Calculated properties

Crystal  Space group  Functional  Calculated electronic band gap [eV]  experiment
GdHg8P15  P1  hybrid DFT (HSE06)  0.19  -
LiSr5GdMg5O12  P-1  hybrid DFT (HSE06)  4.81  -
NaPb14GdS16  I4/mmm  hybrid DFT (HSE06)  0.87  -
Be2Si2AsP3  C2  G0W0 with spin-orbit coupling  1.90  -
TiFeGe2  Pbam  DFT (r2SCAN)  0.00  -
Zr4Ti2TaMoSe16  C2/m  hybrid DFT (HSE06)  0.40  -
Ca6Cd2As2S5  R-3m  DD-r2SCANH with spin-orbit coupling  1.87  -
Ga3AlN4  Pmn21  DD-r2SCANH with spin-orbit coupling  4.44  Ga3AlN4 (alloy, P63mc): band gap 3.95 eV (film, 106 nm, 300 K, spectroscopic ellipsometry)
Sr3IrO6  Pa-3  hybrid DFT (HSE06)  1.87  -
LiSr7Ir16O48  Cm  hybrid DFT (HSE06)  0.27  -
beta-InSe  -  HSE06 with spin-orbit coupling  1.24  band gap 1.34 eV (as the energy of the lowest free exciton, at 17 K, by optical absorption, on a single crystal)
Cr3Nb9S16  C2/m  DFT (r2SCAN)  0.00  -